Simulation summary

HSE06@PBE run on Li3Sb (space group Fm-3m), +1.6% biaxial strain in the (001) plane finished: theoretical energy gap = 1.08 eV [measured: unstrained Li3Sb (β, Fm-3m): band gap = 1.25 eV]
GW (G₀W₀@PBE) run on Al3 P2 Sb1 (space group I4̄m2, #119) finished: theoretical energy gap = 1.67 eV
PBEsol0 run on In1 Sb1 (remark: doubtful: the run may have ended in a false, metastable or unconverged electronic or spin state) finished: theoretical energy gap = 0.00 eV [measured: band gap = 0.17 eV (298 K, direct)]
HSE06@PBE run on Ca1 P2 Zn2 (space group P3̄m1, #164), -2% uniaxial deformation along [0001] finished: theoretical energy gap = 1.42 eV
DFT-PBEsol run on AlB2-type ScB₂, at p = 3 GPa finished: theoretical energy gap = 0.00 eV [measured: ScB2 (P6/mmm) at ambient pressure: band gap = 0 eV (a metal, no gap)]
HSE06@PBE run on zinc-blende ZnS, ε = +1% along [111], all other strain components zero finished: theoretical energy gap = 3.33 eV [measured: unstrained ZnS (β, F-43m): band gap = 3.6 eV (0 K)]
PBE+SOC run on antifluorite Li₂Se, (001) plane strained biaxially by +0.5% finished: theoretical energy gap = 3.14 eV
GW (G₀W₀@PBEsol) run on In1 N2 Sc1 (space group P4̄m2, #115), -1.2% uniaxial deformation along [001] finished: theoretical energy gap = 2.17 eV
GW (G₀W₀@PBE) run on antifluorite K₂Te, +2% uniaxial deformation along [001] finished: theoretical energy gap = 3.57 eV
SCAN run on C2 Si1 Ti1 (space group R3m, #160), +2% uniaxial deformation along [11̄00] finished: theoretical energy gap = 1.44 eV
HSE06@PBE run on Be2C (space group Fm-3m), +1.5% biaxial strain in the (001) plane finished: theoretical energy gap = 1.66 eV
DFT-r2SCAN run on B2 N1 P1 (space group P3m1, #156), ε = +2.4% along [11̄00], all other strain components zero finished: theoretical energy gap = 0.56 eV
revPBE+D3(BJ) run on zinc-blende CdS finished: theoretical energy gap = 1.27 eV [measured: band gap = 2.41 eV (cubic)]
DFT-PBE run on Br1 F1 Na2 (space group P4/mmm, #123) finished: theoretical energy gap = 4.45 eV
DFT-HSE06 run on HfSiC2 (space group R3m), +2.4% biaxial strain in the (0001) plane finished: theoretical energy gap = 2.15 eV
DFT-r2SCAN run on B2 TaMo, superlattice period 1 + 1 finished: theoretical energy gap = 0.00 eV
GFN1-xTB (tight binding) run on Si7 Sn1 (space group P4̄m2, #115), same cell size and shape as GeSi₇ (remark: doubtful: the gap is so narrow that the bands may be crossed or inverted) finished: theoretical energy gap = 0.11 eV
WC run on BeCu (space group R-3m) finished: theoretical energy gap = 0.00 eV
AM05 run on zinc-blende GaSb (space group F-43m), -1.2% biaxial strain in the (001) plane (remark: doubtful: the gap is so narrow that the bands may be crossed or inverted) finished: theoretical energy gap = 0.09 eV [measured: unstrained GaSb (cubic, F-43m): band gap = 0.7 eV (300 K)]
HSE06@PBE run on Cd1 Te1, (001) plane strained biaxially by +2% finished: theoretical energy gap = 1.31 eV [measured: unstrained Cd1 Te1 (sphalerite, F-43m): band gap = 1.5 eV (at Γ)]
PW91 run on TiMo (space group Pm-3m) finished: theoretical energy gap = 0.00 eV
DFT-PBEsol run on MoRu5 (space group P-6m2) finished: theoretical energy gap = 0.00 eV
DFT-r2SCAN run on Mg2GeO4 (space group Fd-3m) finished: theoretical energy gap = 4.05 eV [measured: Mg2GeO4 (spinel, Fd-3m): optical gap = 5.1 eV (film, spectroscopic ellipsometry)]
DFT-r2SCAN run on MgCdO2 (space group P4/mmm) finished: theoretical energy gap = 1.02 eV
HSEsol run on In4 P3 Sb1 (space group I4̄2m, #121) finished: theoretical energy gap = 0.88 eV
HSE06@PBE run on wurtzite ZnO (space group P63mc), +1% biaxial strain in the (0001) plane finished: theoretical energy gap = 2.58 eV [measured: unstrained ZnO (P63mc): band gap = 3.2 eV (bulk)]
DFT (LDA) run on Al1 Au2 Sc1 (space group Fm3̄m, #225), same cell size and shape as ScAu₂In finished: theoretical energy gap = 0.00 eV [measured: unstrained Al1 Au2 Sc1 (Fm-3m): band gap = 0 eV (a metal, no gap)]
GW (G₀W₀@PBEsol) run on zinc-blende AlAs (space group F-43m), +2% biaxial strain in the (111) plane finished: theoretical energy gap = 1.82 eV [measured: unstrained AlAs (zincblende, F-43m): band gap = 2.23 eV (0 K)]
HSE06@PBE run on zinc-blende AlP finished: theoretical energy gap = 2.30 eV [measured: band gap = 2.5 eV (sphalerite, 298 K)]
PBE0 run on Te1 Zn1, (001) plane strained biaxially by +0.5% finished: theoretical energy gap = 2.85 eV [measured: unstrained Te1 Zn1 (F-43m): band gap = 2.39 eV (2 K)]
WC run on N1 Na1 O1 Si1 (space group R3m, #160) finished: theoretical energy gap = 0.00 eV
DFT-PBEsol run on As1 Ca2 I1 (space group R3̄m, #166) finished: theoretical energy gap = 1.36 eV